Task: estimate the DFT (PBE) result for intermetallic ZrPt in Pm-3m, no. 221.
Answer: atomic volume 18.9 Å³ per atom
Experimentally, it has a volume of 18.13 Å³/atom (diffraction).

Task: estimate the r2SCAN meta-GGA result for the calcium zirconium titanium oxide CaZrTiO5 in Pmn2_1, no. 31.
Answer: formation energy -3.42 eV/atom

Task: estimate the r2SCAN+rVV10 result for the potassium zinc oxide K2ZnO2 in Ibam, no. 72.
Answer: K_0 55 GPa

Task: estimate the r2SCAN+rVV10 result for the cesium iron oxide Cs6Fe2O5 in Cm, no. 8.
Answer: magnetic moment per atom 0.00 Bohr magnetons per atom

Q: What does r2SCAN meta-GGA give for intermetallic Zr2Ni6Zn in C2/m, no. 12?
A: The crystal density is 8.53 g/cm^3, the energy relative to competing phases is 25 meV per atom, the atomisation energy per atom is 4.93 eV/atom and the DOS at E_F is 0.61 per eV per atom.

Task: estimate the DFT (PBE) result for UPS in I4mm, no. 107.
Answer: crystal density 8.83 g/cm^3, energy relative to competing phases -58 meV per atom, atomisation energy per atom 5.46 eV/atom and DOS at E_F 1.83 per eV per atom

Task: estimate the r2SCAN+U result for the plutonium vanadium oxide PuVO3 in Pnma, no. 62.
Answer: calculated bandgap energy 0.41 eV

Q: What does r2SCAN meta-GGA give for CuCl2 in P21/c?
A: The formation energy is -0.67 eV/atom.
Experimentally, CuCl2 (crII) has a formation enthalpy of -218 kJ/mol (298.15 K).

Task: estimate the r2SCAN+U result for LiFe(SeO3)2 in I-42d, no. 122.
Answer: magnetic moment per atom 0.00 Bohr magnetons per atom

Task: estimate the r2SCAN+rVV10 result for intermetallic RbCaBi in P4/nmm, no. 129.
Answer: shear modulus G 10 GPa and Young's modulus 24 GPa

Q: What does r2SCAN meta-GGA give for the molybdenum rhenium iron boride MoReFeB2 in Cmmm, no. 65?
A: The calculated bandgap energy is 0.00 eV.

Task: estimate the DFT (PBEsol) result for zinc-blende CdTe in F-43m.
Answer: temperature derivative of the energy gap near 300 K at constant lattice parameters -0.163 meV/K, optical dielectric constant ε_∞ (PBEsol) 9.2, total (electronic + ionic) dielectric constant calculated with PBEsol 12.4 and PBEsol mean polar optical phonon energy 20 meV
Experimentally, it has an electronic permittivity of 7.3 (single crystal, 293 K, polished on cloth, infrared reflectivity) and a static permittivity of 10.36 (zincblende, 300 K).

Task: estimate the derived from diffusion Monte Carlo on cohesion (with LDA's fixed nodes, against r2SCAN+rVV10) result for ScOBr in Pmmn.
Answer: reduction in cohesive energy by diffusion Monte Carlo 0.31 eV/atom

Q: What does PBEsol+DMFT at 600 K give for the sodium lithium iron oxide NaLiFe2O4 in Imma, no. 74 (double counting: following, kelvin: 600)?
A: The magnetic-ion character at the poorer band edge in DMFT, set to 0 if gapless or if a wide band determines the gap is 39 %.

Task: estimate the r2SCAN meta-GGA result for Na2B2TeO7 in C2/c, no. 15.
Answer: magnetic moment per atom 0.00 Bohr magnetons per atom

Task: estimate the PBE0 result for K2C3O4F6 in Pnnm.
Answer: magnetic moment per atom 0.00 Bohr magnetons per atom

Q: What does DFT (PBE) give for the niobium manganese germanide Nb6Mn6Ge in R-3m, no. 166?
A: The crystal density is 8.43 g/cm^3, the energy relative to competing phases is 51 meV per atom, the atomisation energy per atom is 5.47 eV/atom and the DOS at E_F is 1.04 per eV per atom.

Q: What does r2SCAN+rVV10 give for the lead indium telluride PbIn2Te4 in P-3m1, no. 164?
A: The atomic volume is 37.0 Å³ per atom.

Q: What does r2SCAN meta-GGA give for α-BaZn2As2?
A: The crystal density is 5.99 g/cm^3 and the atomisation energy per atom is 2.98 eV/atom.

Q: What does r2SCAN meta-GGA give for USeS in P4/nmm, no. 129?
A: The largest local moment is 1.91 μ_B, the saturation magnetization is 0.00 T and the FM stabilisation energy against the most favourable competing order is -3 meV per magnetic atom.
As measured, USeS (PbCl2 type, Pnma) has a saturation moment per atom of 0.333 μB.

Q: What does DFT (PBE) give for the lithium manganese germanide LiMnGe in F-43m, no. 216?
A: The atomic volume is 17.5 Å³ per atom.

Q: What does HSE06 hybrid DFT give for chalcopyrite LiInTe2 in I-42d, no. 122?
A: The calculated minimum direct band gap is 2.31 eV.
As measured, it has a band gap of 1.46 eV (chalcopyrite).

Task: estimate the r2SCAN+rVV10 result for MnSe in Cm.
Answer: crystal density 4.91 g/cm^3 and atomisation energy per atom 3.94 eV/atom
In experiments on MnSe (Fm-3m), the cohesive energy is 680 kJ/mol (heats of formation). In experiments on MnSe (cubic, Fm-3m), the density is 5.35 g/cm³.

Q: What does r2SCAN meta-GGA give for SiHS in I4_1, no. 80?
A: The atomic volume is 22.5 Å³ per atom.